Calculated properties

Formula  Symmetry  System  Functional  Remark  Result  expt.
HfS2  I4/m  -  PET-OMat-S (machine-learned potential)  -  average lattice thermal conductivity at 300 K 2.902 W/m·K; lattice contribution to the thermal conductivity normal to the c axis at 300 K 1.740 W/m·K; phonon thermal conductivity along the c-axis at 300 K 5.227 W/m·K; directionally averaged lattice thermal conductivity at 300 K without isotope scattering 2.910 W/m·K  -
Co2NiSi6  P-3m1  -  SevenNet-l3i5 (machine-learned potential)  -  heat of formation -0.47 eV per atom  -
GaPSe4  P-42c  1 GPa  HSE06+D3  -  volume per atom 26.9 Å^3/atom  -
Ga2Al3P4As  Imm2  -  r2SCAN+D4  -  static k value 10.3  -
Cu6SnSb  Fm-3m  -  PET-OMat-S (machine-learned potential)  -  longitudinal acoustic velocity (polycrystalline average) 4.045 km/s; vt (polycrystal) 1.770 km/s; θD^el 242.9 K  -
CaYB4  P6/mmm  -  PET-OMat-S (machine-learned potential)  -  stiffness matrix element C44 100.2 GPa; νH 0.154; longitudinal acoustic velocity (polycrystalline average) 8.278 km/s; vt (polycrystal) 5.294 km/s; θD^el 752.2 K  -
zinc oxide  P3m1  -  M08-HX  -  computed minimum vertical band gap 5.926 eV  ZnO (P63mc): band gap = 3.44 eV (0 K)
CuVO3  Cm  -  DFT-r2SCAN  -  lowest zone-center optical phonon frequency (negative if imaginary) 105.5 cm-1  -
KAgMgS2  P2/c  -  DD-RSH-CAM  -  computed minimum vertical band gap 4.168 eV  -
CdSn3Se4  P4/mmm  -  AM05  -  volume per atom 25.5 Å^3/atom  -
Ga2AlP2As  I-4m2  -  DFT-HSE06  -  computed minimum vertical band gap 2.272 eV  -
Mg2Cd2ZnTe5  R3m  -  DFT-PBEsol  -  orientationally averaged effective hole mass (harmonic average) 0.245 mₑ; Hill shear modulus 13.97 GPa; polycrystalline Young's modulus (Hill) 37.57 GPa; stiffness matrix element C11 62.36 GPa; stiffness matrix element C12 30.51 GPa  -
AlB2As3  Imm2  -  DSH  -  computed minimum vertical band gap 1.531 eV  -
HgMg3TeSe3  Amm2  -  DFT-r2SCAN  -  volume per atom 28.7 Å^3/atom  -
copper aluminum ditelluride  P-4m2  -  PET-OMAD-S (machine-learned potential)  -  average lattice thermal conductivity at 300 K 11.75 W/m·K; lattice contribution to the thermal conductivity normal to the c axis at 300 K 12.54 W/m·K; phonon thermal conductivity along the c-axis at 300 K 10.17 W/m·K; directionally averaged lattice thermal conductivity at 300 K without isotope scattering 12.06 W/m·K  CuAlTe2 (I-42d): thermal conductivity = 5.6 W/(m K) (300 K, less the electrons' part); CuAlTe2 (chalcopyrite, I-42d): thermal conductivity = 0.032 W/(cm K)
CdZnSeTe  P3m1  -1.5% (0001) biaxial strain  DFT-PBEsol  -  volume per atom 27.4 Å^3/atom  -
carbonyl sulfide  R3m  4.5 GPa  r2SCANh  -  computed bandgap energy 5.32 eV  -
Cu2InBSe4  I-4  -  DFT-HSE06  -  computed bandgap energy 1.73 eV  -
Ca2ZnNi2  Immm  -  DFT-HSE06  -  heat of formation -0.19 eV per atom  -
NaLiSrBr4  Cm  -  DFT-PBEsol  -  electron effective mass m* 0.35 mₑ  -
CaHOAt  C2/m  -  DFT-r2SCAN  -  heat of formation -2.01 eV per atom  -
ScGa5N6  Cm  -  TM  doubtful: the cell isn't fully relaxed  orientationally averaged effective hole mass (harmonic average) 0.558 mₑ; excess enthalpy over a mechanical mixture of F-43m GaN and F-43m ScN 39.73 meV/atom  -
Rb2SiCl6  Fm-3m  -  DFT-r2SCAN  -  lowest zone-center optical phonon frequency (negative if imaginary) 59.51 cm-1; average lattice thermal conductivity at 300 K 0.959 W/m·K; directionally averaged lattice thermal conductivity at 300 K without isotope scattering 0.979 W/m·K  -
TaNb2W2Mo  Amm2  -  GAM  -  electronic DOS in a window of about ±0.2 eV centered on the Fermi energy 0.782 states/eV per atom  -
lanthanum yttrium oxide  C2/m  -  r2SCAN+rVV10  doubtful: the cell and its end members may not have kept one structure  excess enthalpy over a mechanical mixture of C2/m Y2O3 and C2/m La2O3 29.20 meV/atom  -
MgCdS2  R3m  +1% uniaxial strain along [0001], other dimensions held  TASK  -  computed bandgap energy 3.52 eV  -
TaMo4  R-3m  -  rVV10  -  computed bandgap energy 0.00 eV  -
Ti2TaGe3  Pmmm  -  DFT-HSE06  -  lowest zone-center optical phonon frequency (negative if imaginary) -112.6 cm-1  -
LiCdP  P63mc  -  DFT-PBEsol  -  heat of formation -0.41 eV per atom  -
Ta3Pd2  I4/mmm  -  DFT-r2SCAN  -  heat of formation -0.31 eV per atom  -
Ba2NF  R-3m  -  DFT-HSE06  -  computed minimum vertical band gap 1.935 eV  -
CdGaSbTe  R3m  -  DFT-PBEsol  without LO-TO splitting  highest phonon wavenumber at q = 0 (without LO–TO splitting) 209 cm-1  -